Computed values

Experimentally, unstrained Li2O (Fm-3m) has an optical gap of 6.6 eV (optical absorption).
Q: What does GW (G0W0 from PBE) give for Li2O in Fm-3m (+3% uniaxial strain along [111])?
A: The computed band-gap energy is 7.2 eV.

Q: What does r²SCAN give for CaIn2SnO6 in R3 (-0.75% biaxial strain in the (10-10) plane)?
A: The computed band-gap energy is 2.4 eV.

Q: What does HSE06 give for SnSTe in P-6m2 (at the lattice parameters of TiSTe)?
A: The computed band-gap energy is 0.0 eV.

Task: estimate the HSE06 result for MnMoV2 in F-43m.
Answer: computed band-gap energy 0.0 eV

Q: What does HSE06 give for ordered CdS0.2Se0.8 in I-4?
A: The computed band-gap energy is 1.6 eV.

Q: What does optB88-vdW give for Tl2YLuTe3S in Pm?
A: The computed band-gap energy is 1.0 eV.

Task: estimate the LDA result for V2ZrScP2 in I4mm.
Answer: computed band-gap energy 0.0 eV

Task: estimate the DSH result for Lu2InBiO6 in R3.
Answer: computed band-gap energy 4.3 eV

As measured, SiO2 (amorphous, fused silica) at ambient pressure has a band gap of 9.0 eV (298 K).
Q: What does HSE06+D3(BJ) give for SiO2 in Ibam (pressurized to 6 GPa)?
A: The computed band-gap energy is 7.1 eV.

Q: What does HSE06 give for AlZn2Ni3 in Cmmm?
A: The computed band-gap energy is 0.0 eV.

Q: What does GGA-PBEsol give for Sn2ZrC3 in Imm2?
A: The computed band-gap energy is 1.1 eV.

Q: What does r²SCAN give for InTmGd in P63/mmc?
A: The computed band-gap energy is 0.0 eV.

Q: What does r2SCAN+rVV10 give for Pb4SbSe2Br in I4/mmm?
A: The computed band-gap energy is 0.0 eV.

Task: estimate the HSE06 result for ordered Mg0.5Hg0.5Te in P-4m2.
Answer: computed band-gap energy 1.4 eV

Task: estimate the optB88-vdW result for SnLi2BeS4 in I-4.
Answer: computed band-gap energy 2.4 eV

Q: What does HSE06 give for Zn2Si in Fm-3m ((001)-plane biaxial strain: +1%)?
A: The computed band-gap energy is 0.0 eV.

Q: What does HSE06+D3(BJ) give for Sn2HfTe6 in P-3m1 ((0001)-plane biaxial strain: +2%)?
A: The computed band-gap energy is 0.0 eV.

Q: What does HISS give for VNbF6 in I4/mmm (remark: doubtful)?
A: The computed band-gap energy is 3.4 eV.

Q: What does PBEsol+D3(BJ) give for BeHgSn2As4 in I-42m?
A: The computed band-gap energy is 0.0 eV.

Task: estimate the HSE06 result for SnCd4Se5 in I4/mmm (+1% uniaxial deformation along [110]).
Answer: computed band-gap energy 0.0 eV

Q: What does r2SCAN+rVV10 give for Hf2V2CN3 in Cmmm?
A: The computed band-gap energy is 0.0 eV.

Task: estimate the GGA-PBEsol result for CuLaSi3 in Fmm2.
Answer: computed band-gap energy 0.0 eV

Q: What does GGA-PBEsol give for AlIn2N3 in I-4m2 ((001)-plane biaxial strain: +0.75%)?
A: The computed band-gap energy is 0.5 eV.

Q: What does HLE17 give for Ge6S5Se in C2/m?
A: The computed band-gap energy is 0.6 eV.